{"compound": "Ba2LaRh", "space_group": "No. 129", "method": "PET-OMat-S (machine-learned potential)", "mean atomic volume [A^3/atom]": 43}
{"compound": "CaMgP2Te6", "space_group": "No. 146", "method": "rev-vdW-DF2", "mean atomic volume [A^3/atom]": 31}
{"compound": "HfZrN2", "space_group": "No. 59", "method": "MACE-MPA-0 (machine-learned potential)", "mean atomic volume [A^3/atom]": 12}
{"compound": "Hf6C5O", "space_group": "No. 12", "method": "DFT (PBEsol)", "mean atomic volume [A^3/atom]": 12}
{"compound": "ErNiC2", "space_group": "No. 38", "method": "DFT (PBEsol)", "mean atomic volume [A^3/atom]": 12}
{"compound": "Ba6RuPtPd8Au8", "space_group": "P2", "method": "DFT (PBEsol)", "mean atomic volume [A^3/atom]": 21}
{"compound": "Au2Ga2Sb", "space_group": "No. 194", "method": "r2SCAN+SOC", "mean atomic volume [A^3/atom]": 21}
{"compound": "Tl2HSBr", "space_group": "No. 11", "method": "DFT (r2SCAN)", "mean atomic volume [A^3/atom]": 27}
{"compound": "MoPt4", "space_group": "No. 87", "method": "DFT (PBEsol)", "mean atomic volume [A^3/atom]": 15}
{"compound": "Ag3Br3Cl2", "space_group": "No. 8", "method": "DFT (PBEsol)", "mean atomic volume [A^3/atom]": 25}
{"compound": "AlPt5P", "space_group": "P4/mmm", "method": "mBEEF", "mean atomic volume [A^3/atom]": 14}
{"compound": "TaWMoSe6", "space_group": "No. 8", "method": "r2SCAN+D3(BJ)", "mean atomic volume [A^3/atom]": 21}
{"compound": "MgRh2Zn3", "space_group": "No. 11", "method": "SevenNet-0 (machine-learned potential)", "mean atomic volume [A^3/atom]": 15}
{"compound": "TiSn2S2SeTe3", "space_group": "No. 1", "method": "r2SCAN+D3(BJ)", "mean atomic volume [A^3/atom]": 27}
{"compound": "Nb3AlC", "space_group": "Cmcm", "method": "DFT (PBEsol)", "mean atomic volume [A^3/atom]": 15}
{"compound": "PdGeS2Se", "space_group": "No. 12", "method": "vdW-DF-cx", "mean atomic volume [A^3/atom]": 22}
{"compound": "cadmium pyroarsenate", "space_group": "No. 2", "method": "DFT (r2SCAN)", "mean atomic volume [A^3/atom]": 14, "experiment": "Cd2As2O7 (C2/m): volume 13.55 Å³/atom (293 K, diffraction)"}
{"compound": "niobium-germanium", "space_group": "No. 63", "method": "HSE12s", "mean atomic volume [A^3/atom]": 17, "experiment": "Nb3Ge (Pm-3n): volume 17.25 Å³/atom (diffraction)"}
{"compound": "Au4Ag2Cd2Sn", "space_group": "No. 12", "method": "DFT (PBEsol)", "mean atomic volume [A^3/atom]": 19}
{"compound": "Nb2ZnAl3", "space_group": "No. 194", "method": "PET-MAD-S 1.6 (machine-learned potential)", "mean atomic volume [A^3/atom]": 15}
{"compound": "AgIrAu10", "space_group": "No. 2", "method": "hybrid DFT (HSE06)", "mean atomic volume [A^3/atom]": 17}
{"compound": "V5W3Sn", "space_group": "No. 44", "method": "PET-OMAD-S (machine-learned potential)", "mean atomic volume [A^3/atom]": 15}
{"compound": "Al3GaTe10", "space_group": "No. 1", "method": "r2SCAN+D3(BJ)", "mean atomic volume [A^3/atom]": 32}
{"compound": "Ba2AuSe", "space_group": "No. 59", "method": "DFT (PBEsol)", "mean atomic volume [A^3/atom]": 35}